First-principles data

CaMg2SrH8 in P-3m1 by PET-OMat-S (machine-learned potential) -> second-order elastic constant C11 25.14 GPa, second-order elastic constant C12 27.74 GPa, second-order elastic constant C13 17.08 GPa, second-order elastic constant C33 54.53 GPa, second-order elastic constant C44 -13.08 GPa
WO3 in Pm-3m, (110) in-plane biaxial strain of -2% by GGA-PBE -> density ρ 7.002 g/cc, mean distance to the closest neighbouring atom 1.896 angstrom, distance from tungsten to the closest atom in its first coordination shell 1.879 angstrom, d_max from W to its first coordination shell 1.913 angstrom, (110) out-of-plane strain 1.552 %; vs measured: unstrained WO3 (P21/c): density 7.16 g/cm³ (specific gravity)
Pd6Ge2Si in P-62m, +2.4% biaxial strain in the (0001) plane by PET-MAD-S 1.6 (machine-learned potential) -> volume per atom 14.7 Å^3/atom
In3SbP2 in I-4m2 by GGA-PBE -> unit-cell parameter a 4.396 angstrom, c 18.40 angstrom, density ρ 4.933 g/cc, mean distance to the closest neighbouring atom 2.651 angstrom, distance from phosphorus to the closest atom in its first coordination shell 2.617 angstrom, d_max from P to its first coordination shell 2.620 angstrom
ordered In0.5Ga0.5S in R3m by MACE-MPA-0+D3(BJ) (machine-learned potential) -> second-order elastic constant C44 15.69 GPa, polycrystalline Poisson's ratio ν (Hill average) 0.234
Al2GaBAs4 in Cm, under uniaxial strain of +0.8% in the [100] direction by r²SCAN -> electron effective mass 0.20 m_0
Na6CS in P-6m2 by GGA-PBEsol -> heat of formation 0.15 eV atom⁻¹
Pd6GeSi2 in P-62m, +1.5% [11-20] uniaxial strain, lateral dimensions fixed by SevenNet-0 (machine-learned potential) -> strain energy per atom 1.909 meV per atom, axial stress under uniaxial loading (tensile positive) 2.659 GPa
Ti2AlSn in P63/mmc by rSCAN (remark: doubtful: it includes the strain energy of another functional's geometry) -> heat of formation -0.17 eV atom⁻¹
LaLiCs2Cl6 in P4/mmm, (001) in-plane biaxial strain of -3% by PET-MAD-S 1.6 (machine-learned potential) -> volume per atom 29.9 Å^3/atom
Cu, under an applied pressure of 7.5 GPa by LDA -> N(E) within ~0.2 eV of E_F 0.278 states/eV per atom, average electron speed at the Fermi level 11.45 10⁵ m/s
NiCo3Fe2 in P3m1, (11-20) biaxial strain, ε_∥ = +3%, ε_⊥ = 0 by GGA-PBE -> N(E) within ~0.2 eV of E_F 1.129 states/eV per atom, spin polarisation near the Fermi level -70.08 %, maximum local spin moment 2.631 μB, strain energy per atom 23.00 meV per atom, mean in-plane stress σ_∥ (positive = tensile) 11.16 GPa
alpha-SnO in P4/nmm, -0.8% biaxial strain in the (001) plane by PBE+D3(BJ) -> N(E) within ~0.2 eV of E_F 0.048 states/eV per atom, strain energy per atom 1.433 meV per atom, mean in-plane stress σ_∥ (positive = tensile) -1.355 GPa
SnZnO3 in C2/m by mBJ -> calculated direct band gap 3.293 eV; vs measured: SnZnO3 (R-3): band gap 3.7 eV (powder, optical absorption)
HfSSe, two-dimensional structure by GGA-PBE -> VBM depth below vacuum 5.85 eV
CuAl in P4/mmm by r2SCAN+rVV10 -> heat of formation -0.17 eV atom⁻¹; vs measured: CuAl (C2/m): formation enthalpy -9.8 kcal/mol (298 K)
AgLa3SiS7 in P6_3 by r²SCAN -> density ρ 4.661 g/cc, mean distance to the closest neighbouring atom 2.430 angstrom, unit-cell parameter a 10.48 angstrom, c 5.816 angstrom, ⟨d⟩ from the Si site to its 4 NNs 2.129 angstrom; vs measured: a = 10.39 Å (hexagonal)
AlAs, under an applied pressure of 4 GPa by GGA-PBEsol -> volume per atom 21.7 Å^3/atom; vs measured: AlAs (F-43m) at ambient pressure: volume 22.67 Å³/atom (diffraction)
Ta6Co8Zn15 in Fm-3m by GGA-PBE -> net magnetization 0.00 μB/atom
TiAlPbLaO6 in F-43m, under uniaxial strain of +2% in the [001] direction by GGA-PBEsol -> density ρ 7.483 g/cc, mean distance to the closest neighbouring atom 2.067 angstrom, distance from titanium to the closest atom in its first coordination shell 1.937 angstrom, d_max from Ti to its first coordination shell 1.979 angstrom, average transverse strain -0.571 %
Al6Cu6Y in Immm by PET-OMAD-S (machine-learned potential) -> heat of formation -0.37 eV atom⁻¹
CuGaO2 in R3m by GGA-PBEsol -> unit-cell parameter a 3.245 angstrom, c 15.59 angstrom, density ρ 5.791 g/cc, mean distance to the closest neighbouring atom 1.899 angstrom; vs measured: CuGaO2 (R-3m): density 6.034 g/cm³ (X-ray)
pre-perovskite PbTiO3 in I4/m, +1% uniaxial strain along [001] by PET-MAD-S 1.6 (machine-learned potential) -> strain energy per atom 0.740 meV per atom, axial stress under uniaxial loading (tensile positive) 1.579 GPa
MoHfTi2C4 in P2/m by LAK (remark: doubtful: it includes the strain energy of another functional's geometry) -> heat of formation -0.71 eV atom⁻¹